## VNiB2 [Pnma]
DFT-r2SCAN results
bulk modulus B: 277 GPa

## perovskite KVF3 [Pm-3m]
spin-polarised G0W0@HSE06 results
separation between the conduction band edge and the lowest unoccupied d level in G₀W₀ starting from HSE06: 2.35 eV

## intermetallic Ta3Ni5Ga6 [P3m1], spin polarization neglected
r²SCAN+rVV10 results
formation energy per atom: -0.4 eV per atom

## KMn4O8 [C2/m]
r²SCAN+U results
formation energy per atom: -1.9 eV per atom

## TiVMo [I4mm]
DFT-PBE results
magnetization M: 0.0 μ_B/atom

## HgCd2O3 (mercury cadmium oxide) [C2/m]
DFT-r2SCAN results
volume: 14 Å³/atom

## CaHfS3 (calcium hafnium sulfide) [Pnma]
DFT-r2SCAN results
formation energy per atom: -2.0 eV per atom

## BaFe2As2 (barium iron arsenide) [I4/mmm]
r²SCAN linear response, mean field results
linear-response MFA antiferromagnetic transition temperature T_N: 438 K

## Mg4MnO5 (magnesium manganese oxide) [R-3m], double counting: following, kelvin: 600
PBEsol+DMFT at 600 K results
magnetic-ion contribution to the states at the poorer edge of the DMFT gap (0 if there is no gap or a wide band sets it): 0.0 %
mean long-time local moment on manganese in dynamical mean-field theory: 4.8 μB

## calcite-type AlBO3 [R-3c]
DFT-HSE06 results
theoretical band gap: 8.0 eV

## Cs2NaTmO3 [C2/m]
DFT-r2SCAN results
remark: 4f moments left out
magnetization M: 0.0 μ_B/atom

## SrPdO2 [Cmcm]
DFT-r2SCAN results
magnetization M: 0.0 μ_B/atom

## intermetallic V2Pt [Fm-3m]
DFT-PBE results
magnetization M: 0.0 μ_B/atom

## Cs2Ca3Br8 [R-3m]
DFT-r2SCAN results
theoretical minimum direct band gap: 4.68 eV

## LiNbN2 (lithium niobium nitride) [R-3m]
r²SCAN+rVV10 results
theoretical density: 4.95 g/cm³
E_compound − E_competing phases: 118 meV atom⁻¹
atomisation energy per atom: 5.55 eV per atom

## Li5OsO6 (lithium osmium oxide) [C2/m]
DFT-r2SCAN results
ΔE for O2 release: 4.04 eV per molecule
weight fraction released as O2 in the first step: 8.5 %

## MnGa2Se4 (manganese gallium selenide) [I-42m]
DFT-r2SCAN results
volume: 25 Å³/atom
lab value: MnGa2Se4 (I-4): volume 24.76 Å³/atom (diffraction)

## PbO (lead oxide) [Pmn21]
r²SCAN+rVV10 results
theoretical density: 9.86 g/cm³
atomisation energy per atom: 4.21 eV per atom
lab value: PbO (phase not stated): density 9.6 g/cm³, cohesive energy 662 kJ/mol (heats of formation)

## Ba2LaGaTe5 (barium lanthanum gallium telluride) [Cmc21]
r²SCAN+rVV10 results
theoretical density: 5.64 g/cm³
E_compound − E_competing phases: 13 meV atom⁻¹
atomisation energy per atom: 4.27 eV per atom

## LiCaH3 [R-3c]
DFT-r2SCAN results
theoretical density: 1.71 g/cm³
E_compound − E_competing phases: 24 meV atom⁻¹
atomisation energy per atom: 2.70 eV per atom

## LuMg2TaO6 (lutetium magnesium tantalum oxide) [Cm]
DFT-HSE06 results
formation energy per atom: -3.0 eV per atom

## Ca(H2SO4)(SO4)·H2O [P-1]
r²SCAN+rVV10 results
theoretical density: 2.30 g/cm³
atomisation energy per atom: 4.36 eV per atom

## CaPdAs (calcium palladium arsenide) [P63/mmc]
DFT-r2SCAN results
formation energy per atom: -1.0 eV per atom

## MgZnTiO4 (magnesium zinc titanium oxide) [Imma]
DFT-r2SCAN results
bulk modulus B: 170 GPa